First-principles data

Experimentally, HfSiO4 (I41/amd) has a = 6.572, c = 5.963 Å (zircon-type tetragonal, earlier structure determination) and a density of 6.97 g/cm³ (hafnon, calculated from X-ray cell, synthetic). With r²SCAN, we obtain for zircon-type HfSiO4 a lattice constant a of 6.556 Å, a lattice constant c of 5.966 Å, a density of 7.009 g/cm³ and a mean distance to the nearest neighbour of 1.704 Å.
With r²SCAN, we obtain for Mg2ZnO3 in Cc (+1.2% biaxial strain in the (001) plane) a lattice constant a of 5.648 Å, a lattice constant b of 9.771 Å, a lattice constant c of 5.559 Å, a density of 3.732 g/cm³, a mean distance to the nearest neighbour of 1.976 Å and a shortest distance from Zn to its first shell of neighbours of 1.992 Å.
With r²SCAN+rVV10, we obtain for Hf3Pt2SSe9 in P3m1 (-1% uniaxial strain along [1-100]) a lattice constant a of 3.693 Å, a lattice constant c of 29.66 Å, a density of 7.860 g/cm³, a mean distance to the nearest neighbour of 2.580 Å, a shortest distance from Hf to its first shell of neighbours of 2.542 Å and a longest distance from Hf to its first shell of neighbours of 2.675 Å.
With rVV10, we obtain for hexagonal ordered MoSe1.5Te0.5 in P-6m2, No. 187 a lattice constant a of 3.414 Å, a lattice constant c of 26.82 Å, a density of 6.825 g/cm³ and a mean distance to the nearest neighbour of 2.620 Å.
With r²SCAN, we obtain for orthorhombic ordered Ga0.5Al0.5As0.5Sb0.5 in Pmm2, No. 25 ((001) biaxial strain, ε = -0.8%) a lattice constant a of 4.151 Å, a lattice constant b of 4.156 Å, a lattice constant c of 5.958 Å, a density of 4.739 g/cm³, a mean distance to the nearest neighbour of 2.522 Å and a shortest distance from Sb to its first shell of neighbours of 2.613 Å.
Calculations on monoclinic Pb2SnSTe2 in Cm, No. 8 with PBEsol yield a lattice constant a of 7.603 Å, a lattice constant b of 4.390 Å, a lattice constant c of 10.73 Å, a density of 7.607 g/cm³, a mean distance to the nearest neighbour of 3.056 Å and a mean distance from S to its 6 nearest neighbours of 2.952 Å.
With PBEsol, we obtain for tetragonal Ag2AlBSe4 in I-4, No. 82 a lattice constant a of 5.759 Å, a lattice constant c of 10.27 Å, a density of 5.553 g/cm³, a mean distance to the nearest neighbour of 2.247 Å and a mean distance from Se to its nearest neighbour of 2.070 Å.
With r²SCAN, we obtain for Ge2Si5C in Amm2 a lattice constant a of 3.683 Å, a lattice constant b of 7.484 Å, a lattice constant c of 10.55 Å, a density of 3.401 g/cm³, a mean distance to the nearest neighbour of 2.187 Å and a mean distance from Si to its 2 nearest neighbours of 2.259 Å.